Calculated properties

[DFT (r2SCAN)] bixbyite Y2O3: mass density = 5.021 g/cm³, average nearest-neighbour interatomic distance = 2.251 Å, length of lattice vector a = 10.61 Å, average of the 6 shortest interatomic distances from the Y site = 2.285 Å [experiment: density 5.03 g/cm³ (cubic, X-ray density), a = 10.621 Å (cubic)]
[DFT-PBEsol] Ag2Au7Sn3 (P3m1): mass density = 14.49 g/cm³, average nearest-neighbour interatomic distance = 2.858 Å, length of lattice vector a = 4.716 Å, c lattice constant = 11.61 Å, d_avg (Au site to first-shell neighbours) = 3.051 Å
[PBE+D3(BJ)] 3R-TaSe2 (R3m, No. 160), starting from R3m structure 1: mass density = 8.839 g/cm³, average nearest-neighbour interatomic distance = 2.595 Å, length of lattice vector a = 3.425 Å, c lattice constant = 18.80 Å, shortest Ta nearest-neighbor distance = 2.594 Å [experiment: density 8.6 g/cm³ (3R), a = 3.437 Å (3R)]
[DFT-PBEsol] RuBi2FeO6 (R3, No. 146): mass density = 9.200 g/cm³, average nearest-neighbour interatomic distance = 2.069 Å, length of lattice vector a = 5.618 Å, c lattice constant = 13.29 Å, average of the 6 shortest interatomic distances from the Ru site = 2.023 Å
[DFT (LDA)] Sc2GaN3 (C2/m): mass density = 5.372 g/cm³, average nearest-neighbour interatomic distance = 2.143 Å, length of lattice vector a = 10.24 Å, cell parameter along the b axis = 3.093 Å, c lattice constant = 8.746 Å, angle between the a and c axes of the conventional cell = 115.8 °
[DFT-PBEsol] defect chalcopyrite HgGa2S4: mass density = 4.939 g/cm³, average nearest-neighbour interatomic distance = 2.340 Å, length of lattice vector a = 5.530 Å, c lattice constant = 10.30 Å, average of the 4 shortest interatomic distances from the Hg site = 2.543 Å [experiment: density 4.95 g/cm³ (chalcopyrite type), a = 5.507, c = 10.23 Å (tetragonal)]
[DFT-PBE] CaTiO3 (P4mm): mass density = 3.541 g/cm³, average nearest-neighbour interatomic distance = 1.962 Å, length of lattice vector a = 3.770 Å, c lattice constant = 4.487 Å, average of the 4 shortest interatomic distances from the Ca site = 2.367 Å [experiment: CaTiO3 (Pnma): density 4.1 g/cm³ (293 K)]
[DFT-PBE] Ba2BiNbO6 (Fm-3m, No. 225): mass density = 6.862 g/cm³, average nearest-neighbour interatomic distance = 2.245 Å, length of lattice vector a = 8.667 Å, average of the 6 shortest interatomic distances from the Bi site = 2.336 Å
[DFT-PBE] NaBiZr2O6 (P4mm, No. 99) (remark: doubtful): mass density = 5.744 g/cm³
[DFT (r2SCAN)] ZrSi3CGe3 (R3m, No. 160): mass density = 4.482 g/cm³, average nearest-neighbour interatomic distance = 2.128 Å, length of lattice vector a = 7.077 Å, c lattice constant = 10.39 Å, average of the 4 shortest interatomic distances from the Zr site = 2.518 Å
[DFT-PBEsol] B1 ZnTe: mass density = 7.065 g/cm³, average nearest-neighbour interatomic distance = 2.831 Å, length of lattice vector a = 5.661 Å, average of the 6 shortest interatomic distances from the Zn site = 2.831 Å [experiment: ZnTe (cubic, F-43m): density 5.51 g/cm³ (298 K)]
[DFT-PBE] Zn3As2 (Ia-3, No. 206), (001) in-plane biaxial strain of +2%: mass density = 5.330 g/cm³, average nearest-neighbour interatomic distance = 2.496 Å, shortest center-to-vertex distance in the As coordination polyhedron = 2.479 Å, largest As–ligand distance in the first coordination shell = 2.600 Å, strain component in the direction normal to (001) = -2.298 % [experiment: unstrained Zn3As2 (phase not stated): density 5.528 g/cm³ (298 K)]
[DFT-PBE] HfWO5 (I4mm, No. 107): mass density = 5.324 g/cm³, average nearest-neighbour interatomic distance = 1.881 Å, length of lattice vector a = 5.334 Å, c lattice constant = 9.700 Å, average of the 5 shortest interatomic distances from the Hf site = 2.025 Å
[DFT-PBEsol] Cs2AgBiBr6 (P4/mmm), P4/mmm order with 33% unlike pairs: mass density = 4.896 g/cm³, average nearest-neighbour interatomic distance = 2.977 Å
[DFT-PBEsol] NaSbTe2 (R-3m, No. 166): mass density = 5.367 g/cm³, average nearest-neighbour interatomic distance = 3.101 Å, length of lattice vector a = 4.356 Å, c lattice constant = 22.59 Å, average of the 6 shortest interatomic distances from the Na site = 3.228 Å [experiment: NaSbTe2 (cubic, Fm-3m): density 5.24 g/cm³ (calculated from lattice parameters; quenched, metastable)]
[DFT-PBE] CdHg4SSe4 (Imm2, No. 44): mass density = 7.032 g/cm³, average nearest-neighbour interatomic distance = 2.659 Å, length of lattice vector a = 4.385 Å, cell parameter along the b axis = 21.93 Å, c lattice constant = 6.200 Å, average of the 4 shortest interatomic distances from the Hg site = 2.696 Å
[PBE+D3(BJ)] Sn2TiSe3Te3 (P3m1, No. 156): mass density = 6.396 g/cm³, average nearest-neighbour interatomic distance = 2.753 Å, length of lattice vector a = 3.829 Å, c lattice constant = 18.50 Å, average of the 6 shortest interatomic distances from the Ti site = 2.695 Å
[DFT-PBEsol] AsB3O6 (C2, No. 5): mass density = 3.088 g/cm³, average nearest-neighbour interatomic distance = 1.415 Å, c lattice constant = 6.294 Å, angle between the a and c axes of the conventional cell = 105.3 °, average of the 6 shortest interatomic distances from the As site = 2.238 Å
[DFT-PBEsol] δ-TaN: mass density = 15.48 g/cm³, average nearest-neighbour interatomic distance = 2.187 Å, length of lattice vector a = 4.374 Å, average of the 6 shortest interatomic distances from the Ta site = 2.187 Å [experiment: density 15.6 g/cm³ (δ, fcc), a = 4.344 Å (NaCl type)]
[DFT-PBE] Na2LiClBr2 (P3m1, No. 156): mass density = 2.887 g/cm³, average nearest-neighbour interatomic distance = 2.837 Å, length of lattice vector a = 4.054 Å, c lattice constant = 10.03 Å, average of the 6 shortest interatomic distances from the Li site = 2.766 Å
[DFT-PBEsol] Ba3Sc2O5F2 (I4/mmm, No. 139): mass density = 5.474 g/cm³, average nearest-neighbour interatomic distance = 2.278 Å, length of lattice vector a = 4.133 Å, c lattice constant = 22.02 Å, average of the 5 shortest interatomic distances from the Sc site = 2.062 Å
[DFT-PBEsol] MgLuIn3Zn3 (P-4m2): mass density = 7.853 g/cm³, average nearest-neighbour interatomic distance = 2.954 Å, length of lattice vector a = 4.290 Å, c lattice constant = 8.501 Å, average of the 12 shortest interatomic distances from the Zn site = 3.006 Å
[rev-vdW-DF2] 2H-WTe2: mass density = 9.544 g/cm³, average nearest-neighbour interatomic distance = 2.737 Å, length of lattice vector a = 3.536 Å, c lattice constant = 14.11 Å, average of the 6 shortest interatomic distances from the W site = 2.737 Å [experiment: WTe2 (Pmn21): density 9.4 g/cm³]
[DFT (r2SCAN)] Hf2ZrVO8 (Cmmm, No. 65): mass density = 7.316 g/cm³, average nearest-neighbour interatomic distance = 2.001 Å, length of lattice vector a = 6.687 Å, cell parameter along the b axis = 6.727 Å, c lattice constant = 6.329 Å, average of the 6 shortest interatomic distances from the V site = 1.964 Å
[DFT-PBEsol] Ba2CaZr3O9 (Cmmm): mass density = 5.661 g/cm³, average nearest-neighbour interatomic distance = 2.234 Å, length of lattice vector a = 5.883 Å, cell parameter along the b axis = 17.58 Å, c lattice constant = 4.153 Å, average of the 6 shortest interatomic distances from the Zr site = 2.077 Å
[DFT-PBEsol] Hg3S2Se (I-4m2, No. 119): mass density = 7.734 g/cm³, average nearest-neighbour interatomic distance = 2.573 Å, length of lattice vector a = 4.228 Å, c lattice constant = 17.89 Å, average of the 4 shortest interatomic distances from the Hg site = 2.588 Å
[rev-vdW-DF2] CdCoO2 (P4/mmm): mass density = 7.406 g/cm³, average nearest-neighbour interatomic distance = 2.039 Å, length of lattice vector a = 3.789 Å, c lattice constant = 3.176 Å, average of the 4 shortest interatomic distances from the Co site = 1.894 Å
[DFT (r2SCAN)] PbSn (R-3m), started as R3m: mass density = 8.735 g/cm³, average nearest-neighbour interatomic distance = 3.147 Å, length of lattice vector a = 4.299 Å, shortest Pb nearest-neighbor distance = 3.147 Å
[DFT-PBEsol] Fe9CoPd2 (P4/mmm, No. 123): mass density = 8.888 g/cm³, average nearest-neighbour interatomic distance = 2.483 Å, length of lattice vector a = 4.019 Å, c lattice constant = 8.956 Å, average of the 12 shortest interatomic distances from the Co site = 2.573 Å
[rev-vdW-DF2] CdCl2-type NiI2 (R-3m, No. 166) (remark: not the ground state): mass density = 5.985 g/cm³, average nearest-neighbour interatomic distance = 2.722 Å, length of lattice vector a = 3.919 Å, c lattice constant = 19.56 Å, average of the 3 shortest interatomic distances from the I site = 2.722 Å [experiment: density 5.834 g/cm³ (CdCl2 type, 298 K), a = 3.9 Å (rhombohedral layered, hexagonal setting, XRD)]
[DFT-PBE] AlP (R-3m, No. 166): mass density = 2.242 g/cm³, average nearest-neighbour interatomic distance = 2.319 Å, length of lattice vector a = 3.881 Å, c lattice constant = 19.74 Å, average of the 4 shortest interatomic distances from the Al site = 2.455 Å [experiment: AlP (cubic, F-43m): density 2.4 g/cm³ (300 K)]
[DFT-PBE] GaInN2 (P3m1, No. 156): mass density = 6.345 g/cm³, average nearest-neighbour interatomic distance = 2.017 Å, length of lattice vector a = 3.398 Å, c lattice constant = 5.562 Å, average of the 4 shortest interatomic distances from the In site = 2.144 Å